With LDA, we obtain for Li3TaO4 [C2/m] a V/N of 9.0 Å^3/atom. In the lab, Li3TaO4 (C2/c) shows a volume of 9.43 Å³/atom (293 K, diffraction).
Calculations on MnIn [P6/mmm, No. 191] (+2% uniaxial strain along [11-20]) with HSE06 yield a V/N of 23.0 Å^3/atom.
Calculations on Ag3Au3O4 [R-3m, No. 166] with AM05 yield a V/N of 16.0 Å^3/atom.
Calculations on Co2PtNi [I4/mmm, No. 139] (-2% biaxial strain in the (100) plane) with EAM (force field) yield a V/N of 11.6 Å^3/atom.
With rVV10, we obtain for Zr3SSeTe4 [P3m1] a V/N of 29.1 Å^3/atom.
Calculations on HfOHI [R-3m, No. 166] with rVV10 yield a V/N of 16.2 Å^3/atom.
Calculations on SnC (tin monocarbide) [P4_2/mnm, No. 136] with r²SCAN+D3(BJ) yield a V/N of 16.7 Å^3/atom.
With PET-OMAD-S (machine-learned potential), we obtain for SrMgCu2Zn2 [P-3m1, No. 164] a V/N of 18.9 Å^3/atom.
Calculations on CsK2ScP2O8 [P-3m1, No. 164] (+2.4% uniaxial strain along [11-20]) with HSEsol yield a V/N of 14.5 Å^3/atom. When unstrained CsK2ScP2O8 (P-3m1) is measured, the volume is 14.72 Å³/atom (293 K, diffraction).
With HISS+SOC, we obtain for CoNi2AgAl4 [P4/mmm, No. 123] a V/N of 12.6 Å^3/atom.
With optB88-vdW, we obtain for FePt2In [P4/mmm, No. 123] (remark: not the ground state) a V/N of 16.0 Å^3/atom.
With HSE06, we obtain for Zn2STe [P3m1, No. 156] (-1.2% biaxial strain in the (11-20) plane) a V/N of 24.0 Å^3/atom.
With PET-MAD-S 1.6 (machine-learned potential), we obtain for CdHg3Se4 [R3m] (at 0.5 GPa) a V/N of 29.3 Å^3/atom.
Calculations on Li3NbO4 (trilithium niobate) [I4/mmm, No. 139] with HSE06 yield a V/N of 8.9 Å^3/atom. In experiments on Li3NbO4 (C2/m), the volume is 9.48 Å³/atom (300 K, diffraction).
With HSE06, we obtain for Cd3ZnSeTe3 [R3m, No. 160] a V/N of 32.1 Å^3/atom.
Calculations on LaNi3Zn2 [P6/mmm, No. 191] with SevenNet-0 (machine-learned potential) yield a V/N of 15.6 Å^3/atom.
Calculations on stannite Cu2ZnGeTe4 (+1.5% uniaxial strain along [100]) with r²SCAN yield a V/N of 27.3 Å^3/atom.
With PBEsol, we obtain for AuCuGa2TeSe3 [Cm, No. 8] a V/N of 24.1 Å^3/atom.
Calculations on PdPtSi [F-43m, No. 216] with LDA yield a V/N of 14.8 Å^3/atom.
Calculations on AlAsSiSe [P3m1, No. 156] (+1% uniaxial strain along [11-20]) with rVV10 yield a V/N of 24.7 Å^3/atom.
Calculations on MgCu2SiS2Se2 [Fmm2, No. 42] with LDA yield a V/N of 19.5 Å^3/atom.
With HSE06, we obtain for BaSr3Sn2S8 [C2, No. 5] a V/N of 28.8 Å^3/atom.
Calculations on chalcopyrite ZnGeP2 [I-42d] (+0.5% biaxial strain in the (110) plane) with HSE06 yield a V/N of 20.3 Å^3/atom. Experiment gives unstrained ZnGeP2 (I-42d) a volume of 20.05 Å³/atom (diffraction).
Calculations on Cd2Sb2O7 (cadmium pyroantimonate) [C2/m, No. 12] with SevenNet-0 (machine-learned potential) yield a V/N of 16.4 Å^3/atom.
Calculations on AgHgSbO4 [I-4, No. 82] with r²SCAN yield a V/N of 17.0 Å^3/atom.
With rigid-ion Morse (force field), we obtain for MgZnO2 [P-4m2] (at 1.5 GPa) a V/N of 11.8 Å^3/atom.
With r²SCAN+rVV10, we obtain for ZrNiCu4 [F-43m, No. 216] a V/N of 12.8 Å^3/atom.
Calculations on HfZr2PbO8 [I-42m, No. 121] with AM05 yield a V/N of 11.5 Å^3/atom.
Calculations on MgPb2SnS4 [C2/m, No. 12] with r²SCAN yield a V/N of 24.0 Å^3/atom.
Calculations on β-elemental tin (-2% biaxial strain in the (110) plane) with GFN1-xTB (tight binding) yield a V/N of 21.8 Å^3/atom. Measurements on unstrained Sn (I41/amd) find a volume of 27.06 Å³/atom (298 K, diffraction).
Calculations on Rb2CsIrO6 [Fm-3m] with MS0 yield a V/N of 20.6 Å^3/atom.
With r²SCAN, we obtain for Cd4SnSe5 [I4/mmm] (+1% uniaxial strain along [110]) a V/N of 23.9 Å^3/atom.